1. Hf₂ZrMoN₄ (P6̄m2), P6̄m2 ordering, 14% unlike pairs: PBEsol DOS near E_F (about ±0.4 eV) 0.425 states/eV per atom, total energy with respect to the P3m1-ordered phase 2.890 meV atom⁻¹
2. HgCuTa2O6 (R32): MACE-MPA-0 (machine-learned potential) elastic stiffness coefficient c44 44.46 GPa, VRH Poisson's ratio 0.334, aggregate compressional wave velocity V_P 4.568 km s⁻¹, speed of sound (shear waves, polycrystal) 2.279 km s⁻¹, θ_D from the mean sound velocity 329.5 K
3. LaH₂F (P4/mmm): PBE calculated bandgap 2.11 eV
4. NbSe2, sheet, +2.4% biaxial strain in its plane: RPBE (remark: without LO-TO splitting) highest optical phonon frequency at Γ 262 cm⁻¹
5. LaYTaNbO₈ (P2): MACE-MPA-0 (machine-learned potential) (remark: without LO-TO splitting) highest optical phonon frequency at Γ 756 cm⁻¹
6. SrMgOTe (Cmcm): revPBE+D3(BJ) (remark: doubtful: it includes the strain energy of another functional's geometry) heat of formation -1.89 eV per atom
7. HgSiN2 (P3m1), -2.4% biaxial strain in the (11-20) plane: PBEsol (remark: doubtful) DOS near E_F (about ±0.2 eV) 0.056 states/eV per atom
8. HfZrO4 (P-4m2): GW (G0W0 from PBE) calculated smallest valence-to-conduction band gap at the same k-point 5.925 eV
9. SnSi₄C₃Ge₂ (R3m): LDA (remark: doubtful: it includes the strain energy of another functional's geometry) heat of formation 0.10 eV per atom
10. Ir₂GeSi (Pmn2₁), -3% uniaxial deformation along [100]: PBE calculated bandgap 0.00 eV
11. PdO₂ (I4₁/amd): PBE mean atomic volume 12.9 Å³ per atom
12. MoWS₂Se₂ (P6̄m2): PBE+D3(BJ) electron effective mass 0.64 m₀
13. In₃GaAl₃P₇ (R3m): MACE-MPA-0 (machine-learned potential) mean atomic volume 23.2 Å³ per atom
14. Ag₃Sb (Pmm2): PBEsol+SOC DOS near E_F (about ±0.2 eV) 0.292 states/eV per atom, mean carrier speed at the Fermi energy 9.046 10⁵ m/s
15. antifluorite Na₂Te, uniaxially strained by +2.4% along [111], zero transverse strain: PW91 (remark: without LO-TO splitting) highest optical phonon frequency at Γ 152 cm⁻¹
16. NiPt (Pm3̄m): r2SCAN (remark: doubtful: it includes the strain energy of another functional's geometry) E − E(CuPt-type) 87.66 meV atom⁻¹
17. NiAs-type TiSb (P63/mmc), +1% uniaxial strain along [0001]: PBEsol DOS near E_F (about ±0.2 eV) 0.926 states/eV per atom, mean carrier speed at the Fermi energy 2.516 10⁵ m/s, strain-induced change in total energy 0.394 meV atom⁻¹, σ (uniaxial, tension positive) 0.681 GPa
18. tetragonal HfO₂, ε_biax = -3.6% in the (100) plane, all other strains zero: PET-MAD-S 1.6 (machine-learned potential) lowest zone-center optical phonon frequency (negative if imaginary) 112.5 cm⁻¹
19. Ag₃Cl₂Br (Immm): SCAN (remark: doubtful: it includes the strain energy of another functional's geometry) heat of formation -0.55 eV per atom
20. BaPbZr2O6 (Cm): HSE06@PBE calculated bandgap 5.06 eV
21. K₃Li₃PAs (R3m): r2SCAN electron effective mass 0.23 m₀
22. NaMgLaMoO₆ (F4̄3m): revTPSS electron effective mass 1.01 m₀
23. IrCu₂In (R3m), pressure: 2.5 GPa: PBEsol calculated bandgap 0.00 eV
24. CuInS₂ (P6₃/mmc): r²SCAN+D4 bulk modulus 69 GPa [measured: CuInS2 (I-42d): bulk modulus 75 GPa]